First-principles data

| compound | symmetry | functional | remark | result | observed |
|---|---|---|---|---|---|
| ScNiC$_2$ | P4/nmm, no. 129 | r²SCAN | - | enthalpy of formation -0.37 eV per atom | - |
| AcMnSi | P4/nmm, no. 129 | r²SCAN | - | maximum local magnetic moment 3.67 μB; saturation magnetisation μ_0M_s 0.00 T; spin polarization ratio at the Fermi energy (absolute value) 0.0 %; energetic preference for ferromagnetism over the lowest-lying alternative ordering -171 meV per magnetic atom | - |
| SrAg$_3$O$_4$ | Pm$\bar{3}$n, no. 223 | r²SCAN | - | density 7.08 g/cm³; ΔE vs. competing phases -12 meV per atom; Fermi-level density of states 0.37 per eV per atom | - |
| TlMn3GaO8 | R-3m | r2SCAN+rVV10 | - | density 4.95 g/cm³; ΔE vs. competing phases 54 meV per atom; atomization energy per atom 4.87 eV per atom | - |
| δ-niobium(III) nitride | - | r²SCAN | - | K$_0$ 326 GPa | bulk modulus 292 GPa (single crystal, from measured single-crystal elastic constants) |
| lutetium sesquitelluride | R$\bar{3}$m, no. 166 | a learned potential, which relaxed it where DFT didn't | - | volume from machine-learning force field relaxation without DFT refinement 32.39 Å³/atom; formation energy of the structure optimised solely with a machine-learnt potential -1.502 eV per atom; MLIP E$_{hull}$ (MLIP-relaxed structure) 81 meV per atom | - |
| LaBiIrO$_6$ | P3, no. 143 | r²SCAN | - | cell volume per atom 13.2 Å³/atom | - |
| Y$_4$Cu$_4$O$_9$ | R3m, no. 160 | r²SCAN | the magnetic order is undecided | magnetization M 0.12 Bohr magnetons per atom | - |
| Zr$_2$Co$_{17}$ | R$\bar{3}$m, no. 166 | GGA-PBE | - | magnetization M 1.26 Bohr magnetons per atom | - |
| LiCdFeF$_6$ | P$\bar{3}$1c, no. 163 | r2SCAN+U | - | calculated direct gap E$_g$^dir 3.89 eV | - |
| behierite (tantalum orthoborate) | - | HSE | - | calculated E$_{gap}$ 5.26 eV | - |
| Ba$_2$BeBiN | P2$_1$/m, no. 11 | HSE | - | calculated E$_{gap}$ 1.09 eV | - |
| magnesium aluminium oxide | Pmma, no. 51 | r²SCAN | - | enthalpy of formation -3.22 eV per atom | MgAl2O4 (spinel, Fd-3m): formation enthalpy -2307.8 kJ/mol, or -3.417 eV/atom |
| LaIn$_2$ | Imma, no. 74 | r²SCAN | - | density 7.17 g/cm³; ΔE vs. competing phases -18 meV per atom; atomization energy per atom 3.58 eV per atom; Fermi-level density of states 0.43 per eV per atom | - |
| Na2Nb4O11 | R-3c | HSE | - | enthalpy of formation -2.65 eV per atom | - |
| CsLiPt | P6$_3$/mmc, no. 194 | HSE | - | calculated E$_{gap}$ 1.04 eV | - |
| TaCCl4F4 | P1 | r2SCAN+rVV10 | - | magnetization M 0.00 Bohr magnetons per atom | - |
| NaSb3O8 | R-3 | r²SCAN | - | magnetization M 0.00 Bohr magnetons per atom | - |
| Eu$_2$SBr$_2$ | P$\bar{3}$m1, no. 164 | r2SCAN+rVV10 | the magnetic order is undecided | maximum local magnetic moment 6.84 μB; saturation magnetisation μ_0M_s 1.07 T; energetic preference for ferromagnetism over the lowest-lying alternative ordering 0.0 meV per magnetic atom | - |
| Fe$_2$NiBe$_4$Si$_2$ | Fddd, no. 70 | r²SCAN | - | density 5.20 g/cm³; ΔE vs. competing phases 32 meV per atom; atomization energy per atom 4.55 eV per atom | - |
| MnFeCo$_3$ | P2/m, no. 10 | r²SCAN | - | magnetization M 2.35 Bohr magnetons per atom | - |
| dilithium iron tetrachloride | Cmmm, no. 65 | r2SCAN+rVV10 | - | conduction band edge spin splitting 0.00 eV | - |
| Li4GeO4 | Cmcm | r²SCAN | - | density 3.19 g/cm³; ΔE vs. competing phases -32 meV per atom; atomization energy per atom 4.54 eV per atom | - |
| Li$_2$Ag$_4$O$_3$ | C2/m, no. 12 | PBEsol, fully quasi-harmonic | - | full-QHA α$_V$/3 at 300 K (PBEsol) 19.0 ppm/K | - |